Computed values

Formula  Symmetry  System  observed  Theory  Remark  Result
orthorhombic magnesium germanium nitride  Pna2₁, #33  zinc on the magnesium site (Zn_Mg), 1 in 8  MgGeN2 (Pna21): band gap = 4.28 eV (film, optical transmittance)  GW (G₀W₀@r2SCAN)  -  calculated widest band gap in the vicinity of the Fermi level 4.279 eV; calculated energy gap between occupied and unoccupied states 4.279 eV
tetragonal Al₃CuRu  I4mm, #107  (110) surface, 4.4 Å film  -  DFT-PBEsol  -  surface energy 1.50 J m-2
WMoC  P-3m1  (10-10) surface, 10.5 Å film  -  r2SCAN+SOC  -  work function 3.85 eV
Co2PtTe6  P-31m  -  -  PET-OMat-S (machine-learned potential)  -  Voigt–Reuss–Hill shear modulus 19.63 GPa; Young's modulus (Voigt–Reuss–Hill average) 51.32 GPa; stiffness matrix element C11 106.1 GPa; stiffness matrix element C12 43.59 GPa; stiffness matrix element C13 28.78 GPa; stiffness matrix element C33 40.61 GPa
orthorhombic LiH₂OCl  Pmma, #51  phosphorus on the oxygen site (P_O), 1 in 8  -  PBEsol+D3(BJ)  doubtful: it includes the strain energy of another functional's geometry  energy of substitution 6.25 eV
monoclinic CrCuBaTe₃  P2₁/m, #11  (010) surface, 6.3 Å film  -  HISS  doubtful: the k-points may have missed a band edge, or a crossing of bands  electron affinity 3.90 eV
tetragonal Rh₅Mg₂B₂Ge  P4/mbm, #127  aluminum on the germanium site (Al_Ge), 1 in 4  -  hybrid DFT (HSE06)  -  D(E) averaged from about 0.4 eV below to about 0.4 eV above E_F 0.160 states/eV per atom
monoclinic ordered MgBr₀.₅I₁.₅  Pm, #6  -  -  HSE06+D3  -  V/N 33.5 Å^3/atom
trigonal Al₄In₂P₅Sb  P3m1, #156  neutral vacant aluminum site (Va_Al) (site 4 of 4), 36-atom cell  -  TASK  doubtful: the moment doesn't fit the electron count, so bands are partly filled on this k-mesh  M_tot per cell 2.111 μ_B; largest single-site spin moment (m_max) 0.326 μ_B
MgZn3O4  P21/m  (010) surface, 7.5 Å film  -  DFT-PBEsol  -  electron affinity 4.58 eV
triclinic Al₂ZnSeTe₃  P1, #1  -  -  DFT (r2SCAN)  -  E_f -0.67 eV per atom
orthorhombic AlVZnO₄  Imma, #74  neutral vanadium antisite on the aluminum site, 28-atom cell  -  DFT (r2SCAN)  -  mean outward NN displacement Δr around the defect 0.089 angstrom; greatest distance moved by any host atom 0.093 angstrom
monoclinic Pb₆SSe₃Te₂  C2/m, #12  -  -  DFT-PBEsol  -  K_0 50 GPa
hexagonal Ga₃Ba₂Si  P-6m2, #187  (11-20) surface, 4.3 Å film  -  DFT-PBEsol  -  surface energy 0.79 J m-2
monoclinic AlGa₂In₂As₃Sb₂  Cm, #8  -  -  MS1  doubtful: it includes the strain energy of another functional's geometry  mixing enthalpy with respect to R3m Ga₄AlAs₃Sb₂ and R3m In₄AlAs₃Sb₂ 9.041 meV per atom
half-Heusler TiPtGe  F-43m  Na substituting for Ge, 1 in 8  -  DFT-PBEsol  -  energy of substitution 3.94 eV
BaZnO2  Pnma  (100) surface, 9.0 Å film  -  r2SCAN+SOC  -  electron affinity 1.44 eV
orthorhombic NbAgSe₃  Cmcm, #63  (100) surface, 6.9 Å film  -  DFT-PBEsol  -  electron affinity 5.11 eV
tetragonal HfTe  P4/nmm, #129  atomically thin sheet, 1 layer  -  r2SCAN+D3(BJ)  -  D(E) averaged from about 0.2 eV below to about 0.2 eV above E_F 0.724 states/eV per atom
tetragonal AlCu₄Sc₅  P4/mmm, #123  (101) surface, 12.6 Å film  -  r2SCAN+D3(BJ)-ATM  -  work function 3.61 eV
trigonal Al₂LaBaGe₂  P-3m1, #164  neutral aluminum antisite on the germanium site (Al_Ge), 54-atom cell  -  DFT (r2SCAN)  -  mean outward NN displacement Δr around the defect 0.028 angstrom
Lu2Pt  Pnma  (001) surface, 12.7 Å film  -  hybrid DFT (HSE06)  -  work function 2.91 eV
monoclinic ordered Hf₃.₅Zr₀.₅N₃  Pm, #6  neutral vacant nitrogen site (Va_N) (site 5 of 6), 28-atom cell  -  DFT (r2SCAN)  -  D(E) averaged from about 0.4 eV below to about 0.4 eV above E_F 0.365 states/eV per atom
monoclinic NiHf₃Si₃  C2/m, #12  cobalt on the nickel site (Co_Ni), 1 in 6  -  r2SCAN+rVV10  -  D(E) averaged from about 0.4 eV below to about 0.4 eV above E_F 0.430 states/eV per atom
GeSSe  Pmm2  -  -  DFT (LDA)  doubtful: it relaxed to a cell whose proportions differ from the given one's by over 8%  E_f -0.26 eV per atom
rhombohedral GaTa₄Te₃SeS₄  R3m, #160  -  -  hybrid DFT (HSE06)  -  V/N 23.7 Å^3/atom
rhombohedral ordered Mg₀.₃₇₅Zn₀.₆₂₅O  R3m, #160  calcium on the magnesium site (Ca_Mg) (site 3 of 3), 1 in 9  -  hybrid DFT (HSE06)  -  energy of substitution 0.21 eV
scheelite-type YVO4  I41/a  Ir substituting for V, 25% Ir  undoped YVO4 (I41/amd): optical gap = 4.0 eV (absorption edge, approximate)  hybrid DFT (HSE06)  -  calculated widest band gap in the vicinity of the Fermi level 1.863 eV; calculated energy gap between occupied and unoccupied states 1.863 eV; M_tot per cell 2 μ_B
orthorhombic Cu₂BaS₂  -  neutral vacant barium site (Va_Ba), 40-atom cell  -  DFT (r2SCAN)  -  mean outward NN displacement Δr around the defect -0.126 angstrom; greatest distance moved by any host atom 0.873 angstrom
CoRhAs2  P21/m  (010) surface, 5.3 Å film  -  DFT-PBEsol  -  work function 4.90 eV
rhombohedral Bi₂Sr₃S₄Te₂  R-3m, #166  cesium on the strontium site (Cs_Sr) (site 2 of 2), 1 in 9  -  HSE06+D3(BJ)  -  calculated widest band gap in the vicinity of the Fermi level 1.075 eV; largest single-site spin moment (m_max) 0.371 μ_B
hexagonal Ga₂Zn₃Sr  P6/mmm, #191  neutral vacant gallium site (Va_Ga), 36-atom cell, from the pure elements  -  hybrid DFT (HSE06)  doubtful: it includes the strain energy of another functional's geometry  formation enthalpy 0.25 eV